Computed values

Formula, Space group, Case, Theory, Remark, Highest Γ-point phonon frequency [cm^-1], expt.
Si5C3, "R3m, rhombohedral", -2% [0001] uniaxial strain, Tersoff (force field), without LO-TO splitting, 1206, -
Ba2SnS3, "P-3m1, trigonal", -, DFT (PBEsol), without LO-TO splitting, 236, -
Ti3MoSi2, "Fmm2, orthorhombic", +2% [010] uniaxial strain, MACE-MPA-0 (machine-learned potential), without LO-TO splitting, 339, -
ZrCo3B, "Pm-3m, cubic", -, r2SCAN meta-GGA, without LO-TO splitting, 675, -
RbBeP, "P-6m2, hexagonal", lattice parameters set to RbBeAs values, HSE06 hybrid DFT, without LO-TO splitting, 506, -
Rb2Ag2HfS4, "C222, orthorhombic", -, HSE06 hybrid DFT, without LO-TO splitting, 372, -
1T-hafnium disulfide, -, at 4 GPa, r2SCAN+D3(BJ), without LO-TO splitting, 358, "HfS2 (1T, P-3m1) at ambient pressure: highest zone-centre phonon = 340.2 cm⁻¹ (300 K, Raman scattering)"
Pd2CuIn, "I4/mmm, tetragonal", -, PET-OMat-S (machine-learned potential), without LO-TO splitting, 193, -
Sc2NbB6, "P6/mmm, hexagonal", -, DFT (PBEsol), without LO-TO splitting, 837, -
MoF2Cl2, "P2/c, monoclinic", at 4.5 GPa, rVV10, without LO-TO splitting, 531, -
Sc2GaP, "Cmcm, orthorhombic", -, MACE-MPA-0 (machine-learned potential), without LO-TO splitting, 357, -
WC-type MoN, P-6m2, -, PET-OMat-S (machine-learned potential), without LO-TO splitting, 425, -
BaMgAsBr, P4/nmm, -, vdW-DF3-opt1, without LO-TO splitting, 267, -
CaIn2O4, Cmcm, +1% biaxial strain in the (100) plane, HSE06 hybrid DFT, without LO-TO splitting, 621, -
Al2GaB6, R-3m, -, HSE06 hybrid DFT, without LO-TO splitting, 976, -
AsTe3, "P4/mmm, tetragonal", -, N12, without LO-TO splitting, 161, -
BaSrLaRuO6, "R3, rhombohedral", +3% [11-20] uniaxial strain, DFT (PBEsol), not the ground state; without LO-TO splitting, 709, -
indium titanate, "Cmcm, orthorhombic", -, DFT (PBEsol), without LO-TO splitting, 769, -
Ge6SiC, "P3m1, trigonal", -, GFN1-xTB (tight binding), without LO-TO splitting, 536, -
BeS, P42/mnm, -, DFT (PBEsol), without LO-TO splitting, 628, -
CdHg4S2Se3, R3m, -, DFT (PBEsol), without LO-TO splitting, 256, -
CuBiZrS4, "Imma, orthorhombic", at 1 GPa, SevenNet-0 (machine-learned potential), without LO-TO splitting, 323, -
Mg4HgZnO6, "C2/m, monoclinic", -, SevenNet-0+D3(BJ) (machine-learned potential), without LO-TO splitting, 593, -
Sn2S2SeTe, "P3m1, trigonal", -0.5% [1-100] uniaxial strain, r2SCAN+D3(BJ), without LO-TO splitting, 317, -
SrAu2Si2, "I4/mmm, tetragonal", lattice parameters set to LaAu2Si2 values, PET-MAD-S 1.6 (machine-learned potential), without LO-TO splitting, 388, -
Zn4As2IBr, "I-4, tetragonal", +1.6% equibiaxial strain in (100), r2SCAN meta-GGA, without LO-TO splitting, 294, -
Ca8Cd3Ag, "P422, tetragonal", lattice parameters set to Ca8Zn3Ag values, DFT (PBEsol), without LO-TO splitting, 183, -
GaAlP2, "P21/m, monoclinic", -, r2SCAN meta-GGA, without LO-TO splitting, 465, -
HfTi3Zn4, "I4/mmm, tetragonal", -, MACE-MPA-0 (machine-learned potential), without LO-TO splitting, 241, -
Re2SSeTe2, "P3m1, trigonal", -, rVV10, without LO-TO splitting, 340, -
Ag2CdSiSe3Te, Cm, -, vdW-DF-cx, without LO-TO splitting, 413, -
CuHgAs, "P63mc, hexagonal", -, HSE06 hybrid DFT, doubtful: it relaxed to a cell whose proportions differ from the given one's by over 8%; without LO-TO splitting, 189, -